Pr₃O₃I₂Cl in No. 12; PBE (remark: 4f moments left out); net moment 0.00 μB/atom
MgSb₂O₆ in No. 162; r²SCAN+rVV10; energy of formation -1.80 eV/atom; vs measured: MgSb2O6 (P42/mnm): formation enthalpy = -1733 kJ/mol (at 298 K, from the Gibbs energy and entropy)